DFT results

chalcopyrite BeSnAs2 in I-42d
functional: r2SCAN+rVV10
calculated energy gap: 0.94 eV

double perovskite Ba2CoReO6
functional: r2SCAN meta-GGA
total magnetic moment per atom: 0.00 Bohr magnetons per atom

Na3YBr6 in P21/c
functional: r2SCAN+rVV10
incompressibility: 21 GPa

zinc blende CdS in F-43m, (100) surface plane
functional: r2SCAN+rVV10
surface energy: 0.74 J m-2

LaNiAl6 in P4/mmm
functional: r2SCAN meta-GGA
calculated density: 4.02 g/cm^3
energy relative to the most stable decomposition products: -12 meV atom⁻¹
cohesive energy: 4.23 eV atom⁻¹
density of states at the Fermi energy: 0.22 per eV per atom

Mg2SiO4 in P-3m1
functional: r2SCAN meta-GGA
average volume per atom: 10.4 Å³ per atom
observed: Mg2SiO4 (Pnma): volume = 10.34 Å³/atom (diffraction)

As4Se4 in P21/c, (11-1) surface plane
functional: r2SCAN+rVV10
surface energy: 0.18 J m-2

Cu8Ga in I4/mmm, (110) surface plane
functional: r2SCAN meta-GGA
surface energy: 1.58 J m-2

Sc3RuC4 in Immm
functional: r2SCAN meta-GGA
calculated density: 5.12 g/cm^3
energy relative to the most stable decomposition products: -93 meV atom⁻¹
cohesive energy: 6.69 eV atom⁻¹
density of states at the Fermi energy: 0.32 per eV per atom

NaCaMgAlSi4O12 in C2, (11-1) surface
functional: r2SCAN meta-GGA
surface energy: 1.38 J m-2

La8GaSb5 in I-4
functional: r2SCAN+rVV10
calculated energy gap: 0.00 eV

argutite (GeO2)
functional: HSE06 hybrid DFT
calculated minimum direct band gap: 3.82 eV
calculated density: 6.25 g/cm^3
energy relative to the most stable decomposition products: -457 meV atom⁻¹
observed: band gap = 4.68 eV (rutile), density = 6.24 g/cm³ (tetragonal)